Calculated properties

When a Pb_Al center (12-fold site) in orthorhombic IrCuAl₂ intermetallic [Cmme, orthorhombic] (sublattice concentration 1/16) is calculated with PBE+rVV10L, the density of states within about 0.4 eV of the Fermi level is 0.150 states/eV per atom.
We ran MACE-MPA-0 (machine-learned potential) on modderite (CoAs) and found that its volume is 13.5 Å³ per atom. As measured, it has a volume of 13.52 Å³/atom (diffraction).
When the (001) surface plane of karrooite (Ti₂MgO₅) (t_film = 5.1 Å) is calculated with PBEsol, the electron affinity is 3.39 eV.
When WMoO6 [Pm] is calculated with rev-vdW-DF2 (remark: doubtful), the mean electron effective mass is 0.75 electron masses.
We ran rSCAN on a Br_S center in trigonal ordered HfS₀.₅SeTe₀.₅ [P3m1, trigonal] (+1.2% biaxial strain in the (0001) plane (indexed on the ordered cell), 1 in 4) and found that its density of states within about 0.4 eV of the Fermi level is 0.233 states/eV per atom.
We ran PET-OMat-S (machine-learned potential) on orthorhombic CoPtSi₂ (cobalt platinum silicide) [Pmc2₁, orthorhombic] (remark: without LO-TO splitting) and found that its highest zone-center phonon frequency is 408 cm⁻¹.
We ran PBEsol on the (010) orthorhombic ordered Ba₀.₂Sr₀.₈O surface [Immm, orthorhombic] (t_film = 10.4 Å) and found that its surface energy is 0.49 J/m².
When cubic ordered Si₀.₇₅Ge₀.₂₅C [Pm-3m, cubic] is calculated with GFN1-xTB (tight binding), the density of states within about 0.4 eV of the Fermi level is 0.093 states/eV per atom, the shear modulus (Hill average) is 179.0 GPa, the Young's modulus (Hill average) is 420.2 GPa and the energy of mixing from GeC and SiC in the Fm-3m structure is -28.01 meV/atom.